At the GGA-PBEsol level, Cr<sub>2</sub>(SO<sub>4</sub>)<sub>3</sub> [R-3] (remark: in its own antiferromagnetic order) shows a net spin moment of 0.00 Bohr magnetons per atom.
At the r²SCAN level, zircon-type YbVO<sub>4</sub> shows a net spin moment of 0.00 Bohr magnetons per atom.
At the vdW-DF2 level, cubic GaMo<sub>4</sub>S<sub>8</sub> shows a net spin moment of 0.08 Bohr magnetons per atom.
At the r2SCANh level, Fe<sub>4</sub>O<sub>5</sub> [Cmcm] shows a net spin moment of 0.51 Bohr magnetons per atom.
According to BLYP, PbFeO(BO<sub>3</sub>) [Pnma] (remark: in its own antiferromagnetic order) has a net spin moment of 0.00 Bohr magnetons per atom.
Experiment gives LiCuVO4 (Imma) a saturation moment per atom of 0.1643 μB (single crystal, in a saturating field, along c, 1.3 K, pulsed-field magnetisation). According to revPBE, LiCuVO4 [Imma] (remark: it relaxed far from the starting structure; in its own antiferromagnetic order) has a net spin moment of 0.00 Bohr magnetons per atom.
At the r2SCANh level, hexagonal Ce<sub>2</sub>O<sub>3</sub> (remark: in its own antiferromagnetic order) shows a net spin moment of 0.00 Bohr magnetons per atom.
At the RPBE level, Ce3Pd3Bi4 [I-43d] (remark: in its own antiferromagnetic order) shows a net spin moment of 0.00 Bohr magnetons per atom.
According to r2SCANh, bcc V has a net spin moment of 0.71 Bohr magnetons per atom.
At the BLYP level, perovskite SmCrO<sub>3</sub> (remark: in its own antiferromagnetic order; 4f moments left out) shows a net spin moment of 0.00 Bohr magnetons per atom.
Experimentally, Ba2CoWO6 (Fm-3m) has a saturation moment per atom of 0.21 μB (in a saturating field, 1.6 K, pulsed-field magnetization). At the r²SCAN level, Ba2CoWO6 [Fm-3m] shows a net spin moment of 0.30 Bohr magnetons per atom.
Experimentally, GaV4S8 (F-43m) has a saturation moment per atom of 0.062 μB. At the GGA-PBE level, GaV4S8 [F-43m] shows a net spin moment of 0.08 Bohr magnetons per atom.